Formula & Space group & Case & measured & Functional & Remark & Volume per atom [Å3/atom] \\
\hline
Ac1 O6 Sc1 Te1 & P312, No. 149 & - & - & HSE06 & - & 15 \\
Ba2 Pt1 & R-3m, No. 166 & - & - & r2SCAN & - & 46 \\
Hg2 Se1 Te2 Zn1 & Imm2, No. 44 & at a pressure of 4.5 GPa & - & PBEsol & - & 28 \\
ordered BaSe$_{0.25}$Te$_{0.75}$ & Pmmm, No. 47 & (001)-plane biaxial strain: -1.6% & - & PBEsol & - & 39 \\
Sr2Mg2HfScPd4 & C222 & - & - & optPBE-vdW & - & 23 \\
ordered In$_{0.5}$Al$_{0.5}$N & Pmc2$_{1}$, No. 26 & (010)-plane biaxial strain: -0.8% & - & r2SCAN-L & - & 13 \\
W2MoPt & P4/mmm & - & - & r2SCAN & - & 16 \\
Hg1 Pt1 S2 & P3m1, No. 156 & - & - & MACE-MPA-0 (machine-learned potential) & doubtful: it relaxed to a cell whose proportions differ from the given one's by over 8% & 25 \\
SrPbFeNbO6 & F-43m & - & - & PBEsol & not the ground state; doubtful: two programs disagree under PBEsol & 12 \\
In (indium) & Cmcm, No. 63 & - & In (I4/mmm): volume 26.02 Å³/atom (diffraction) & optB88-vdW & - & 28 \\
ordered InP$_{0.25}$As$_{0.75}$ & C2/m, No. 12 & - & - & r2SCAN & - & 22 \\
LiBaN & P42/mmc & - & - & PET-MAD-S 1.6 (machine-learned potential) & - & 20 \\
Ag1 Pt2 Si1 & C2/m, No. 12 & - & - & MACE-MPA-0 (machine-learned potential) & - & 16 \\
2H-niobium diselenide & - & - & volume 21.44 Å³/atom (diffraction) & GFN1-xTB (tight binding) & - & 18 \\
AgCu5 & P4/mmm & -0.75% uniaxial strain along [110] & - & WC & - & 12 \\
C4 Hf1 Nb2 Ta1 & Pmmm, No. 47 & - & - & r2SCAN+D3(BJ)-ATM & - & 11 \\